Computed values

Q: What does PBEsol give for KSb₅S₈ (Pc, No. 7)?
A: The unit-cell edge length a is 8.211 angstrom, the lattice constant b is 19.266 angstrom, the c-axis lattice parameter is 11.883 angstrom and the angle between the a and c axes is 131.89 deg.

In experiments on SiC (F-43m), the bulk modulus is 224 GPa (β (cubic)).
Task: estimate the AFQMC, under hydrostatic pressure result for 3C-SiC (F-43m) (on the r2SCAN structure) (remark: in a supercell of 8 atoms, carried to the infinite crystal by the RPA).
Answer: compression modulus 228 GPa

When YSb (Fm-3m) is measured, the bulk modulus is 58 GPa.
Task: estimate the r²SCAN0 result for rock-salt YSb (Fm-3m).
Answer: compression modulus 66 GPa

Task: estimate the r²SCAN+rVV10 result for Th₂Se₅ (Pbcn, No. 60).
Answer: formation energy -1.80 eV atom⁻¹

In the lab, KF (Fm-3m) shows a formation enthalpy of -2.94 eV/atom (298.15 K, National Bureau of Standards evaluated thermochemical data).
Task: estimate the r2SCAN result for rock-salt KF.
Answer: formation energy -2.92 eV atom⁻¹

Task: estimate the vdW-DF-cx result for YbAgGe (P-62m).
Answer: formation energy -0.56 eV atom⁻¹

Task: estimate the BLYP result for orthorhombic Co₂Si.
Answer: m_spin(Co) 0.57 Bohr magnetons

Task: estimate the r²SCAN, corrected for spin-orbit coupling result for Ba₆BiB₃S₁₂ (P2₁/c, No. 14).
Answer: formation energy -1.64 eV atom⁻¹

Experiment gives CaCO3 (R-3c) a = 4.98, c = 17.009 Å (calcite, natural white calcite, minor impurities).
Task: estimate the vdW-DF-cx result for calcite CaCO3 (R-3c).
Answer: unit-cell edge length a 5.008 angstrom and c-axis lattice parameter 16.889 angstrom

When CdGa2S4 (I-4) is measured, the band gap is 3.44 eV (298 K, direct; nature of gap disputed, absorption).
Task: estimate the HSE06+D3 result for defect chalcopyrite CdGa₂S₄.
Answer: calculated band gap 3.44 eV

Task: estimate the r2SCAN result for LiMgPO4 (Pnma) (remark: of the electrons alone, at long wavelengths).
Answer: refractive index (RI) 1.61 and linear birefringence 0.0180

When Y2Fe14B (P42/mnm) is measured, the saturation moment per atom is 1.8 μB.
Task: estimate the r2SCAN result for Y₂Fe₁₄B (P4₂/mnm, No. 136).
Answer: magnetization M 1.95 μ_B/atom

Experiment gives CaTa4O11 (P6322) a static permittivity of 52.3 (along c, LCR meter).
Task: estimate the r²SCANh result for calciotantite (CaTa₄O₁₁).
Answer: static k value 35.9

In experiments on Co (P63/mmc), the volume is 11.08 Å³/atom (diffraction).
Task: estimate the revPBE+D3 result for alpha-Co (P6₃/mmc, No. 194).
Answer: volume 10.4 Å3/atom

Experimentally, TmFeO3 (Pnma) has a volume of 11.10 Å³/atom (diffraction).
Q: What does r²SCAN+D3 give for TmFeO₃ (Pnma, No. 62)?
A: The volume is 10.8 Å3/atom.

Task: estimate the HSE06 result for beta-FeSi₂.
Answer: m_spin(Fe) 0.00 Bohr magnetons

Experimentally, ZnSe (F-43m) has a C44 of 44.1 GPa (298 K).
Q: What does PBE+D3 give for zinc-blende ZnSe?
A: The c33 is 85.5 GPa, the c44 is 38.5 GPa and the c66 is 38.5 GPa.

When CoSi (P213) is measured, the C11 is 354.3 GPa (single crystal, 6.5 K, sound velocities) and the C12 is 131.3 GPa (single crystal, 300 K).
Task: estimate the revPBE result for B20 CoSi (P213).
Answer: orientation-averaged shear modulus G 113 GPa, effective isotropic Young modulus Y 287 GPa, polycrystalline Poisson's ratio ν 0.274, c11 353 GPa, c12 141 GPa and c13 141 GPa

In experiments on SrB6 (Pm-3m), a = 4.2 Å (CaB6 type (D21)).
Task: estimate the PBE result for SrB₆ (Pm3̄m, No. 221).
Answer: unit-cell edge length a 4.197 angstrom

When MgS (Fm-3m) is measured, a = 5.2 Å (cubic, 298 K).
Q: What does optB86b-vdW give for niningerite (MgS)?
A: The unit-cell edge length a is 5.205 angstrom.

Experimentally, CaAlSiN3 (alloy, Cmc21) has a band gap of 5.0 eV.
Task: estimate the HSE06 result for CaAlSiN₃ (Cc, No. 9).
Answer: calculated lowest direct bandgap 4.78 eV

Task: estimate the PBE+D3 result for malayaite (CaSnSiO₅).
Answer: ion-clamped dielectric constant 3.48

Experimentally, Ba2YInTe5 (Cmc21) has a = 4.514, b = 20.087, c = 14.093 Å (153 K, diffraction, on the paper's own axes).
Q: What does vdW-DF2 give for Ba₂YInTe₅ (Cmc2₁, No. 36)?
A: The unit-cell edge length a is 4.688 angstrom, the lattice constant b is 21.031 angstrom and the c-axis lattice parameter is 14.749 angstrom.

When HfCo (Pm-3m) is measured, the volume is 15.84 Å³/atom (diffraction).
Task: estimate the r2SCAN result for B2 HfCo.
Answer: volume 15.9 Å3/atom